Calculated properties

formula	symmetry	experiment	functional	volume [Å³ per atom]
Cs3Sb2Br9	P-3m1	volume = 37.80 Å³/atom (diffraction)	PBE+D3	37.6
CsBa2SnS4Cl	P21/c	volume = 30.44 Å³/atom (153 K, diffraction)	HSE	31.6
Nowotny–Juza LiCdP	-	-	r²SCAN	18.8
Co$_3$O$_4$	Fd$\bar{3}$m, #227	volume = 9.37 Å³/atom (diffraction)	BEEF-vdW	9.7
Ba$_4$Ge$_3$S$_9$Cl$_2$	P6$_3$, #173	volume = 27.96 Å³/atom (293 K, diffraction)	GGA-PBEsol	27.4
W5Si3-type V$_5$Si$_3$	-	volume = 13.21 Å³/atom (diffraction)	r2SCAN+D3	12.6
LaSbS2Br2	P21/c	volume = 28.48 Å³/atom (diffraction)	PBE0	30.6
α-Nb$_2$C	Pnma, #62	-	HSE06+D3	13.3
eta-TiNi$_3$	P6$_3$/mmc, #194	volume = 11.67 Å³/atom (diffraction)	GGA-PBE	11.8
alpha-ThSi2-type LaSi$_2$	-	-	revTPSS	21.2
KAsSe$_2$	Cc, #9	KAsSe2 (P1): volume = 30.79 Å³/atom (diffraction)	SCAN	31.4
CaZn$_2$N$_2$	P$\bar{3}$m1, #164	-	GGA-PBEsol	12.1
strontianite (SrCO$_3$)	Pnma, #62	volume = 12.76 Å³/atom (diffraction)	LAK	13.1
rock salt GdAs	-	volume = 25.08 Å³/atom (diffraction)	BLYP	27.0
cubic GeTe	Fm$\bar{3}$m, #225	volume = 27.27 Å³/atom (diffraction)	LDA	25.2
CsCl-type TlBr	Pm-3m	volume = 31.52 Å³/atom (diffraction)	OFR2	30.3
tetragonal Ta$_5$Si$_3$	-	volume = 15.44 Å³/atom (diffraction)	SCAN	15.6
Ni$_3$S$_2$	R32, #155	volume = 13.60 Å³/atom (diffraction)	GGA-PBE	13.5
Na$_2$In$_2$GeS$_6$	Cc, #9	volume = 25.07 Å³/atom (293 K, diffraction)	rVV10	25.6
8H hexagonal perovskite LiBa$_4$Ta$_3$O$_{12}$	-	volume = 13.91 Å³/atom (diffraction)	r2SCAN+rVV10	13.8
NiSO4	Cmcm	volume = 10.68 Å³/atom (diffraction)	BEEF-vdW	11.3
CaBi2	Cmcm	volume = 30.82 Å³/atom (diffraction)	PBE0	31.0
K$_4$Si$_{23}$ clathrate	-	volume = 20.24 Å³/atom (diffraction)	revPBE	20.9
Sm$_4$GaSbS$_9$	Aea2, #41	volume = 22.52 Å³/atom (293 K, diffraction)	HSEsol	22.2
Co2FeSi	Fm-3m	-	HSE	11.1
Mo$_2$S$_3$	P2$_1$/m, #11	volume = 16.48 Å³/atom (diffraction)	BLYP	18.1
full-Heusler Ru$_2$VGe	-	-	OFR2	13.2
Fe2(SeO3)3	P63/m	volume = 14.04 Å³/atom (293 K, diffraction)	r2SCAN+D4	13.9
orthorhombic PdSe$_2$	Pbca, #61	volume = 21.20 Å³/atom (diffraction)	r²SCAN	23.1
GaBr$_3$	P2$_1$/c, #14	volume = 32.76 Å³/atom (diffraction)	r²SCAN	34.9
delta′-LiAl3	Pm-3m	-	r2SCAN+D4	15.8
Pt$_2$Al$_3$	P$\bar{3}$m1, #164	-	revPBE	16.5